Formula, Space group, System, Theory, Remark, Result, measured
cubic tetracalcium trialuminate (Ca4Al6O13), #217, "Sb_Ca center, 1 in 8", HSE06, "doubtful: the run may have ended in a false, metastable or unconverged electronic or spin state", calculated max. energy gap near EF 2.789 eV; calculated energy of the lowest unoccupied state relative to the highest occupied state 0.000 eV; largest single-site spin moment (m_max) 0.235 μB, -
hexagonal TiV2, #194, "(10-10)-oriented surface, 13.0 Å film", PBEsol, -, surface energy 2.24 J/m2, -
VOF3, Cmc21, "sheet, 2 layers", rVV10, -, VBM depth below vacuum 9.95 eV, -
tetragonal LaIrSbO, #129, -, r2SCAN, -, cell volume per atom 20.1 A^3/atom, -
tetragonal YbBi2O4Cl, #123, -, optPBE-vdW, -, density of electronic states g(E) within roughly 0.4 eV on either side of the Fermi level 0.609 states/eV per atom, -
orthorhombic Ti3Ir2Si3, #63, "neutral Vac_Ti center (10-fold site), 48-atom cell, from the pure elements", r2SCAN+SOC, doubtful: it includes the strain energy of another functional's geometry, ΔEf 3.19 eV, -
tetragonal Zr3Mn2Au, #123, "(110)-oriented surface, 4.5 Å film", PBEsol, -, work function 3.46 eV, -
monoclinic lithium indium diphosphate (LiInP2O7), #4, -, HSE06, -, calculated max. energy gap near EF 6.181 eV; calculated energy of the lowest unoccupied state relative to the highest occupied state 6.181 eV, -
rhombohedral Be3Nb, #166, "neutral Vac_Nb center (16-fold site), 48-atom cell, Nb-rich", r2SCAN, -, ΔEf 3.87 eV, -
HfW2TiO8, Cmm2, "neutral O vacancy (site 3 of 4), 24-atom cell", PBEsol, -, density of electronic states g(E) within roughly 0.4 eV on either side of the Fermi level 0.392 states/eV per atom, -
Hf2TaSe6, C2/m, -, r2SCAN+D3(BJ), -, cell volume per atom 24.5 A^3/atom, -
orthorhombic Hf2Au8Zn, #71, "(001)-oriented surface, 12.7 Å film", HSE06, doubtful: it includes the strain energy of another functional's geometry, surface energy 1.45 J/m2, -
orthorhombic ScAuSnS2Se, #63, "(010)-oriented surface, 14.0 Å film", HSE06, -, conduction band minimum below the vacuum level 3.60 eV, -
monoclinic Ag2HgSiSe3Te, #8, "(010)-oriented surface, 16.7 Å film", mBEEF, -, VBM depth below vacuum 5.94 eV, -
tetragonal EuIn2Ir4Ge4, #121, "(001)-oriented surface, 8.7 Å film", HSE06, -, net spin moment 0.66 μB/atom, -
CdI2-type nickel dioxide, -, "Se_O center, 1 in 18", r2SCAN+D3(BJ), doubtful, unit-cell edge length c 4.700 Å; relative variation of the volume per atom 9.007 %, -
tetragonal IrAu2Zn5, #139, -, PBEsol, -, bulk modulus 156 GPa, -
orthorhombic Pd3In2Sb, #63, "(110)-oriented surface, 12.2 Å film", r2SCAN+SOC, -, work function 4.46 eV, -
hexagonal La2LuScO6, #187, "Cl_O center (next to 3 Lu), 1 in 24", r2SCAN+D3(BJ)-ATM, "doubtful: the cell, or its vacuum, may be too small for this result", substitutional energy 3.43 eV, -
monoclinic Hf2Nb3TiC6, #12, -, PET-OMat-S (machine-learned potential), -, lowest optical phonon frequency at Γ (imaginary shown as negative) 121.5 cm⁻¹, -
monoclinic Pd3Au4Cu, #12, "(010)-oriented surface, 4.0 Å film", LDA, -, work function 5.52 eV, -
monoclinic TaMoN, #8, -, PET-OMAD-S (machine-learned potential), -, cell volume per atom 12.4 A^3/atom, TaMoN (P4/nmm): volume 12.34 Å³/atom (diffraction)
triclinic Hf2Nb2TaTi3C8, #1, -, LDA, doubtful: it includes the strain energy of another functional's geometry, heat of formation -0.90 eV/atom, -
VP2O7, C2/c, "Ta substituting for V, 1 in 4", PBEsol, -, total spin moment ms of the cell 4 μB; largest single-site spin moment (m_max) 1.225 μB, -
MoRu2Ni, -, "(100) film, about 8 Å thick ({11-20} on the underlying hexagonal axes), with Co for the outermost Ni", r2SCAN, doubtful, work function 4.30 eV, -
tetragonal Co3Al2Si, #123, "(110)-oriented surface, 3.9 Å film", HSE06, doubtful: it includes the strain energy of another functional's geometry, surface energy 1.63 J/m2, -
tetragonal CaCu4Zn2, #139, "(101)-oriented surface, 11.7 Å film", WC, doubtful, density of electronic states g(E) within roughly 0.2 eV on either side of the Fermi level 0.310 states/eV per atom, -
hexagonal Hf6PtP2, #189, -, PBEsol, -, bulk modulus 159 GPa, -
BaMgAu2, -, "(11-20) film, about 14 Å thick (on the ordered crystal's own axes), with Ag for the outermost Au", HSE12, -, density of electronic states g(E) within roughly 0.2 eV on either side of the Fermi level 0.446 states/eV per atom, -
monoclinic Mg2Ga2Al3, #12, "(110)-oriented surface, 11.2 Å film", vdW-DF3-opt1, doubtful, density of electronic states g(E) within roughly 0.2 eV on either side of the Fermi level 0.342 states/eV per atom, -
ilmenite-type CuVO3, #148, "Ir_V center, 1 in 8", HSE06, -, calculated max. energy gap near EF 0.908 eV; calculated energy of the lowest unoccupied state relative to the highest occupied state 0.000 eV, -
tetragonal Nb5Se4, #87, "Cl_Se center, 1 in 12", HSE06, -, density of electronic states g(E) within roughly 0.4 eV on either side of the Fermi level 0.409 states/eV per atom, -